DFT results

Q: What does r2SCAN give for AuAg<sub>2</sub>S<sub>2</sub> in No. 12?
A: The density of states within about 0.2 eV of the Fermi level is 0.143 states/eV per atom.

Task: estimate the rVV10 result for MnIrO<sub>4</sub> in No. 10 (+2% biaxial strain in the (100) plane).
Answer: density of states within about 0.2 eV of the Fermi level 0.472 states/eV per atom, spin polarisation near the Fermi level 46.52 %, largest spin moment on one atom 2.680 μB, energy relative to the unstrained cell 8.741 meV/atom and mean in-plane stress, positive in tension 6.050 GPa

Task: estimate the PBEsol result for InPbBi in Pnma.
Answer: volume 29 Å³ per atom

Task: estimate the PET-OMat-S (machine-learned potential) result for Nb<sub>7</sub>Ge in No. 139.
Answer: shear modulus (Hill average) 30.69 GPa, Young's modulus (Hill average) 86.41 GPa, elastic constant C11 204.9 GPa, elastic constant C12 134.0 GPa, elastic constant C13 134.7 GPa and elastic constant C33 189.8 GPa

Q: What does Stillinger-Weber (force field) give for Hg<sub>2</sub>Zn<sub>3</sub>S<sub>2</sub>Te<sub>3</sub> in No. 160 (+3% uniaxial strain along [1-100], other dimensions held)?
A: The energy relative to the unstrained cell is 6.738 meV/atom and the uniaxial stress, positive in tension is 2.582 GPa.

Task: estimate the r²SCAN+rVV10 result for FeTi<sub>2</sub>Si<sub>2</sub> in No. 71 (+4.5% shear strain between [001] and [010]).
Answer: calculated band gap 0.0 eV

Q: What does PET-OMat-S (machine-learned potential) give for Mg<sub>3</sub>Hg<sub>2</sub>STe<sub>4</sub> in No. 160?
A: The volume is 33 Å³ per atom.

Q: What does SCAN give for MgNi<sub>2</sub>Te<sub>3</sub> in No. 182 (+1.6% biaxial strain in the (0001) plane, other dimensions held)?
A: The density of states within about 0.4 eV of the Fermi level is 0.600 states/eV per atom.

Task: estimate the HSE06+D3(BJ) result for W<sub>2</sub>MoS<sub>5</sub>Te in No. 156.
Answer: calculated band gap 0.7 eV

Experiment gives unstrained CuFeS2 (I-42d) a volume of 18.22 Å³/atom (diffraction).
Q: What does SevenNet-0 (machine-learned potential) give for CuFeS<sub>2</sub> in No. 82 (+3% uniaxial strain along [001])?
A: The volume is 18 Å³ per atom.

Task: estimate the PBEsol result for Ir<sub>5</sub>GaAl<sub>4</sub> in No. 123 (+3% shear strain between [110] and [001]).
Answer: calculated band gap 0.0 eV

Task: estimate the rev-vdW-DF2 result for Al2TeS4 in C2/m.
Answer: volume 23 Å³ per atom

Q: What does PET-OMAD-S (machine-learned potential) give for NbVReMoB4 in Amm2 (+1% biaxial strain in the (100) plane, other dimensions held)?
A: The energy relative to the unstrained cell is 3.783 meV/atom and the mean in-plane stress, positive in tension is 5.947 GPa.

Q: What does PET-OMat-S (machine-learned potential) give for ScPdNS in No. 123?
A: The volume is 14 Å³ per atom.

Q: What does PET-OMat-S (machine-learned potential) give for Cu3NiSe2S2 in Cmm2?
A: The formation energy is -0.2 eV per atom.

Q: What does PBEsol give for Cs<sub>2</sub>RbVOF<sub>5</sub> in No. 107?
A: The magnetic moment is 0.1 μB per atom.